{"compound": "Ca3Zr3Te3S2O16", "space_group": "P1, #1", "system": "middle one of the dopant pairs", "method": "vdW-DF3-opt1", "remark": "doubtful: it includes the strain energy of another functional's geometry", "pairwise interaction energy ΔE_int (positive = repulsive) [eV]": -0.095}
{"compound": "(100)-oriented ScRuPtSn surface", "space_group": "I-4m2, #119", "system": "6.4 Å thick", "method": "r²SCAN", "average nearest-neighbor distance [Å]": 2.673, "vertical distance between the film's topmost and bottommost nuclei [Å]": 4.892, "shortest interatomic distance d_min [Å]": 2.561}
{"compound": "(100)-oriented Fe4Pt3Pd2 surface", "space_group": "C2/m, #12", "system": "8.0 Å thick", "method": "HSE12s", "computed VBM–CBM gap [eV]": 0.00}
{"compound": "YInO3", "space_group": "Pnma", "method": "r²SCAN+rVV10", "computed VBM–CBM gap [eV]": 3.46, "experiment": "YInO3 (P63cm): band gap 3.8 eV (powder, diffuse reflectance edge)"}
{"compound": "Sc5B", "space_group": "C2/m, #12", "method": "PET-MAD-S 1.6 (machine-learned potential)", "average volume per atom [Å³/atom]": 22.4}
{"compound": "Rh2WO6", "space_group": "P42/mnm", "system": "(001) surface, 9.0 Å film", "method": "r²SCAN", "ionization energy [eV]": 4.31}
{"compound": "TiIr2", "space_group": "Cmmm", "system": "(010) surface, 11.8 Å film", "method": "TM", "E_surf [J/m2]": 3.43}
{"compound": "Mg5Ag4Cu", "space_group": "P4/mmm", "system": "In substituting for Ag (8-fold site), 1 in 16", "method": "AM05", "DOS within ~0.4 eV of E_F [states/eV per atom]": 0.285}